Calculated properties

CdGe₂HgO₆ (space group C2/c) by r2SCAN → electron density of states mass 0.36 m_e, effective density of conduction states at 300 K 5.5e+18 per cm³, distance to the next conduction band 2.48 eV, hole mass 3.9 m_e, hole density of states mass 5.8 m_e, effective density of valence states at 300 K 3.5e+20 per cm³
Ni₄PdTi (space group F4̄3m) by r2SCAN → site moments (Ti) -0.23 μB, site moments (Ni) 0.39 μB, site moments (Pd) 0.05 μB
AlNa₃S₃ (space group P2₁/c) by r2SCAN → elastic constant (C44) 13.4 GPa, elastic constant (C55) 15.9 GPa, elastic constant (C66) 9.3 GPa, elastic constant (C15) -1.2 GPa, elastic constant (C25) 7.9 GPa, elastic constant (C35) 0.2 GPa
Bi (space group I4/mmm) by r2SCAN+rVV10 → states at the Fermi level per eV per atom of its element (Bi 6s) 0.038, states at the Fermi level per eV per atom of its element (Bi 6p) 0.43
Cr₃LaO₁₂Ti₄ (space group Im3̄) by r2SCAN+U → field gradient's asymmetry (Ti) 0.00, quadrupole coupling size (Ti) 16.2 MHz, highest NQR line (Ti) 3.46 MHz, field gradient Vzz (O) -1.62 ×10²¹ V/m², field gradient's asymmetry (O) 0.21, quadrupole coupling size (O) 1.00 MHz
YTa2Fe2 (space group I4/mmm) by r2SCAN → resistivity times mean free path along worst axis 22.1 ×10⁻¹⁶ Ω m²
Ag₅F₈ (space group C2/m) by HSE06 → calculated band gap 0.00 eV
Tb4OsCl4 (space group C2/c) by r2SCAN+rVV10 → mean Bader charge (Tb) 1.54 e, mean Bader charge (Os) -2.87 e, mean Bader charge (Cl) -0.82 e
LiO₆OsW (space group P4₂nm) by r2SCAN → formation energy -1.84 eV per atom
Cu₂RbSeTe (space group I4mm) by r2SCAN → states at Fermi level with spin-orbit coupling 0.29 per eV per atom
CSn₃Zr₅ (space group P6₃/mcm) by r2SCAN → volume 20.2 Å³ per atom [expt.: volume = 19.82 Å³/atom (diffraction)]
Cu₂Ga₈Ir (space group C2/m) by r2SCAN → states at the Fermi level 0.28 per eV per atom